Crystal & Symmetry & System & Functional & Remark & Result & observed \\
\hline
Ga₆Si₅ (gallium silicide) & No. 167 & - & HSE06 hybrid DFT & - & bulk modulus 80 GPa & - \\
TaV₅C₃ (tantalum vanadium carbide) & No. 146 & - & HSE06 hybrid DFT & - & calculated band gap 0.0 eV & - \\
MoZr₂TiN₄ (molybdenum zirconium titanium nitride) & No. 25 & - & PET-OMat-S (machine-learned potential) & without LO-TO splitting & highest zone-center phonon 557 cm-1 & - \\
Mg₄S₂SeTe & No. 8 & - & r2SCAN meta-GGA & - & bulk modulus 61 GPa & - \\
Hf₂ZrPtS₈ (hafnium zirconium platinum sulfide) & No. 12 & - & GGA-PBEsol & - & formation energy -1.2 eV/atom & - \\
Sc-Pd-Cu compound Sc₂PdCu & No. 123 & cell parameters taken from Sc₂PdAg & r2SCAN meta-GGA & - & density of states within about 0.2 eV of the Fermi level 0.755 states/eV per atom; mean Fermi velocity 4.909 10⁵ m/s; Drude plasma energy (mean over directions) 5.779 eV; Drude plasma energy (in the basal plane) 5.854 eV; Drude plasma energy (along c) 5.627 eV; resistivity times mean free path, ρλ (mean over directions) 8.504 10⁻¹⁶ Ω m² & - \\
TaPt2 & Cmcm & +3% shear strain between [001] and [100] & GGA-PBEsol & - & density of states within about 0.2 eV of the Fermi level 0.439 states/eV per atom; energy relative to the unstrained cell 4.747 meV/atom; shear stress 3.247 GPa & - \\
BaLa₂SnO₆ (barium lanthanum tin oxide) & No. 146 & - & GGA-PBEsol & without LO-TO splitting & highest zone-center phonon 555 cm-1 & - \\
TiPd5 & Cmmm & - & WC & - & density of states within about 0.2 eV of the Fermi level 0.586 states/eV per atom & - \\
In₄Al₂P₃Sb₃ & No. 156 & +0.8% axial strain in the [11-20] direction & GGA-PBEsol & without LO-TO splitting & highest zone-center phonon 419 cm-1 & - \\
tungstenite (tungsten disulphide) & No. 194 & -4.5% axial strain in the [1-100] direction & r2SCAN+D3(BJ) & - & energy relative to the unstrained cell 30.42 meV/atom; uniaxial stress, positive in tension -12.27 GPa & - \\
BaZnO2 & Cmcm & -0.5% biaxial strain in the (001) plane & rigid-ion Morse (force field) & - & volume 15 Å³/atom & unstrained BaZnO2 (P3121): volume = 16.84 Å³/atom (diffraction) \\
SrPdZn4 & F-43m & - & r2SCAN meta-GGA & - & volume 17 Å³/atom & - \\
Cd₃Mg₂STe₄ & No. 160 & - & GGA-PBEsol & without LO-TO splitting & highest zone-center phonon 354 cm-1 & - \\
B1 barium monotelluride & - & ε_biax = +1.5% in the (001) plane & DFT-LDA & - & energy relative to the unstrained cell 5.566 meV/atom; mean in-plane stress, positive in tension 1.423 GPa & - \\
Y3CuNi2 & P4/mmm & - & HSE06 hybrid DFT & - & density of states within about 0.2 eV of the Fermi level 0.500 states/eV per atom & - \\